Calculated properties

- HgMg3Pb2S6 in P3m1: HSE06 heat of formation -0.92 eV per atom
- Ba2CdNi in R3m: PBEsol heat of formation -0.08 eV per atom
- CuSe2Y in P3m1: RPA@r2SCAN heat of formation -1.45 eV per atom
- palladium silicide in Immm: HSE06 (remark: without LO-TO splitting) maximum zone-center phonon frequency (no LO-TO splitting) 302 cm⁻¹
- CdPb3Sn2Te6 in C2/m: PBEsol G_VRH 24.05 GPa, E_Hill 61.59 GPa, Hill-averaged Poisson ratio 0.280, longitudinal sound velocity v_l (polycrystalline) 3.215 km/s, transverse elastic wave velocity in the polycrystal 1.776 km/s, Debye temperature (elastic) 186.5 K
- Al8Ca3La in P3m1: PBEsol calculated energy gap 0.00 eV
- RuPdNi2Si2 in P4mm: MACE-MPA-0 (machine-learned potential) (remark: without LO-TO splitting) maximum zone-center phonon frequency (no LO-TO splitting) 354 cm⁻¹
- CoCrSiTi in F-43m: SevenNet-0 (machine-learned potential) heat of formation -0.54 eV per atom
- Fe2Pt3 in I4/mmm: PBEsol electronic DOS in a window of about ±0.2 eV centered on the Fermi energy 0.711 states/eV per atom, spin polarisation of the electronic states near the Fermi level -24.99 %, max. atomic spin moment m_s 2.952 μB
- OTi6 in P-31m, +2.4% uniaxial strain along [0001]: PET-OMat-S (machine-learned potential) strain energy E_s 4.951 meV/atom, longitudinal stress in uniaxial tension (+) or compression (−) 4.321 GPa
- Cd3Hg2S5 in R3m, -3% uniaxial strain along [0001], other dimensions held: optB86b-vdW calculated minimum direct band gap 0.189 eV
- FeLiO3 in R-3: BEEF-vdW (remark: doubtful) hole effective mass m_h* harmonically averaged over directions 3.493 m_e
- F4SbTl in C2, +2% biaxial strain in the (001) plane, other dimensions held: WC calculated minimum direct band gap 4.280 eV
- Hg3SSe2 in P3m1: PBE0 average volume per atom 28.2 Å³/atom
- BiNiTe in Pmn21: r2SCAN+rVV10 electronic DOS in a window of about ±0.2 eV centered on the Fermi energy 0.580 states/eV per atom
- GaSiTi in Cmcm: HSE06 (remark: without LO-TO splitting) maximum zone-center phonon frequency (no LO-TO splitting) 401 cm⁻¹
- AlCu in P21/m: r²SCAN electronic DOS in a window of about ±0.4 eV centered on the Fermi energy 0.251 states/eV per atom, intraband plasma frequency ω_p (isotropic average) 8.178 eV, product of resistivity and electron mean free path, averaged over directions 8.968 10⁻¹⁶ Ω m²
- Ge2HfTa2Zr in I4mm: PBEsol bulk modulus K 165 GPa
- sulfur in P3221, +3.6% shear strain between [1-100] and [11-20]: mBJ calculated minimum direct band gap 3.230 eV
- AuCuIn4 in I422: PBEsol average volume per atom 20.4 Å³/atom
- Hf2NiSn3 in R-3m: PBEsol (remark: without LO-TO splitting) maximum zone-center phonon frequency (no LO-TO splitting) 266 cm⁻¹
- Mg2N2Sr in P-3m1, -1% biaxial strain in the (0001) plane: PET-OMAD-S+D3(BJ) (machine-learned potential) average volume per atom 13.6 Å³/atom
- KSeO2F in P21/m, +1.6% uniaxial strain along [100], other dimensions held: MACE-MPA-0 (machine-learned potential) (remark: without LO-TO splitting) maximum zone-center phonon frequency (no LO-TO splitting) 841 cm⁻¹
- Ge2Pt3SiTi3 in I-4m2: r²SCAN (remark: without LO-TO splitting) maximum zone-center phonon frequency (no LO-TO splitting) 337 cm⁻¹
- cristobalite-type germanium dioxide in P41212, -1.5% biaxial strain in the (100) plane: PBEsol average volume per atom 14.5 Å³/atom; vs measured: unstrained GeO2 (P42/mnm): volume 9.21 Å³/atom (diffraction)
- Al3As2P in Imm2, +3% biaxial strain in the (001) plane: r²SCAN longest P–X distance (X = first-shell neighbor) 2.419 Å, strain component in the direction normal to (001) -2.986 %
- CGaNbSc2 in P4/mmm: PET-OMat-S (machine-learned potential) (remark: without LO-TO splitting) maximum zone-center phonon frequency (no LO-TO splitting) 630 cm⁻¹
- AlMgMn2Sc in I-4m2: PBEsol+DMFT largest long-lived d-shell local moment in the paramagnetic state 1.318 μB, maximum equal-time d-shell moment 2.308 μB, effective mass enhancement 2.456
- AgSc2AsSe2 in I-4m2, +3% uniaxial strain along [100]: DD-r2SCANH calculated energy gap 2.11 eV
- CaGeNiSi2 in I4mm: HSE03 electronic DOS in a window of about ±0.2 eV centered on the Fermi energy 0.249 states/eV per atom
- MoPd4 in R-3m, +1.5% biaxial strain in the (0001) plane: r²SCAN average volume per atom 15.3 Å³/atom
- MgAl2O4 spinel in Fd-3m, +1.6% uniaxial strain along [110]: r²SCAN strain energy E_s 1.994 meV/atom, longitudinal stress in uniaxial tension (+) or compression (−) 4.418 GPa